orthorhombic NaFeF3 (Cmcm) / r2SCAN+U / volume 12 Å³/atom [measured: volume 11.95 Å³/atom (300 K, diffraction)]
orthorhombic Ca2BiCrO6 (Cmc2_1) / r2SCAN+U / volume 15 Å³/atom